Calculated properties

PBE gives InAlAsSb (P3m1, No. 156) (remark: doubtful) a C44 of 20.63 GPa, a Poisson's ratio (Voigt–Reuss–Hill average) of 0.276, an empirical-model Hv of 3.837 GPa, a speed of sound (longitudinal, polycrystalline) of 4.188 km/s, a polycrystalline shear wave velocity of 2.329 km/s and a Debye characteristic temperature from elastic data of 248.5 K.
MACE-MPA-0+D3(BJ) (machine-learned potential) predicts that calcium oxide (CaO) has a mean atomic volume of 13.7 Å^3/atom. Experimentally, it has a volume of 13.92 Å³/atom (300 K, diffraction).
PBE gives double perovskite Ba2NiMoO6 (Fm-3m) (remark: not the ground state) a density of 6.556 g cm⁻³, a nearest-neighbor distance averaged over all atoms of 2.143 Å, a lattice constant a of 8.104 Å and a mean Ni-site bond distance (CN = 6) of 2.110 Å. Measurements on it find a = 8.041 Å (295 K, neutron powder diffraction).
MACE-MPA-0 (machine-learned potential) gives TiSiC2 (P3m1, No. 156) (ε = -3% along [0001], all other strain components zero) an E_strain of 9.569 meV atom⁻¹ and a uniaxial tensile stress (negative in compression) of -8.561 GPa.
r2SCAN predicts that CaPbRu2O6 (I-42m) (on the lattice of SrPbRu2O6) has a density of states within about 0.2 eV of the Fermi energy of 0.335 states/eV per atom, a spin polarization near E_F of -83.28 % and a largest local spin magnetic moment μ_spin of 1.459 μ_B.
r2SCAN predicts that LaV2F11 (I4/mcm, No. 140) has a largest local spin magnetic moment μ_spin of 0.980 μ_B.
SevenNet-0 (machine-learned potential) predicts that AgHgO (P4/mmm, No. 123) has a lowest optical phonon frequency at Γ (imaginary shown as negative) of -90.48 cm-1.
PET-OMAD-S+D3(BJ) (machine-learned potential) gives CuSbTe2 (Pnma) a bulk modulus K of 46 GPa.
PET-OMat-S (machine-learned potential) predicts that D022 TaAl3 (I4/mmm) has a mean atomic volume of 16.0 Å^3/atom. In experiments on TaAl3 (I4/mmm), the volume is 15.75 Å³/atom (293 K, diffraction).
PBEsol gives Ge3Sn (P-3m1) (-1.6% biaxial strain in the (0001) plane) a mean atomic volume of 25.0 Å^3/atom.
SevenNet-0 (machine-learned potential) gives CoCu3 (Cmmm) (+1% uniaxial strain along [100]) an E_strain of 0.413 meV atom⁻¹ and a uniaxial tensile stress (negative in compression) of 1.109 GPa.
SevenNet-l3i5 (machine-learned potential) predicts that BaAl4 (I4/mmm, No. 139) (+3% equibiaxial strain in (001)) has an E_strain of 7.856 meV atom⁻¹ and a half-trace of the in-plane stress tensor (compression negative) of 1.685 GPa.
rev-vdW-DF2 predicts that PbNiCl4 (C2/m) (remark: doubtful) has a harmonic average of the effective mass of holes over crystal directions of 3.217 m_0.
PBEsol predicts that NaBiSeTe (P3m1) has a mean atomic volume of 34.6 Å^3/atom.
PBEsol gives Fe2Pt3Ni3 (P4mm) (-1.5% biaxial strain in the (001) plane) a mean atomic volume of 12.4 Å^3/atom.
PET-MAD-S 1.6 (machine-learned potential) predicts that pseudobrookite-type magnesium dititanate (+2% equibiaxial strain in (001)) has a mean atomic volume of 11.7 Å^3/atom. In experiments on unstrained MgTi2O5 (Cmcm), the volume is 11.37 Å³/atom (diffraction).
PET-OMAD-S (machine-learned potential) gives In6PAs5 (P3m1, No. 156) (-2.4% equibiaxial strain in (0001)) a lowest optical phonon frequency at Γ (imaginary shown as negative) of 26.87 cm-1.
r2SCAN predicts that MoWGe2 (P21, No. 4) has a density of states within about 0.2 eV of the Fermi energy of 0.625 states/eV per atom.
PBE gives Ge2N2O (Cmc21, No. 36) (-1% equibiaxial strain in (100)) a distance from germanium to the furthest atom in its first coordination sphere of 1.847 Å and an out-of-plane strain ε_⊥ for the (100) orientation of 0.432 %.
revPBE predicts that In2AsP (P-4m2, No. 115) has a ΔE_f of -0.25 eV/atom.
PBE gives In2Al3P2As3 (Cm) (+1.6% uniaxial strain along [001]) a distance from aluminum to the furthest atom in its first coordination sphere of 2.508 Å and a mean transverse strain ε_trans of -0.321 %.
PBE gives GaScO3 (R3c, No. 161) (uniaxial [11-20] strain of +0.8%) (remark: doubtful) a harmonic average of the effective mass of holes over crystal directions of 2.005 m_0.
PET-OMat-S+D3(BJ) (machine-learned potential) gives Ga3AlIn2N6 (P31m, No. 157) (uniaxial [1-100] strain of -1.5%) a mean atomic volume of 12.5 Å^3/atom.
PET-OMat-S (machine-learned potential) predicts that magnesium chromite (MgCr2O4) (Fd-3m, No. 227) (uniaxial [111] strain of -1.6%) (remark: not the ground state) has an E_strain of 2.139 meV atom⁻¹ and a uniaxial tensile stress (negative in compression) of -3.907 GPa.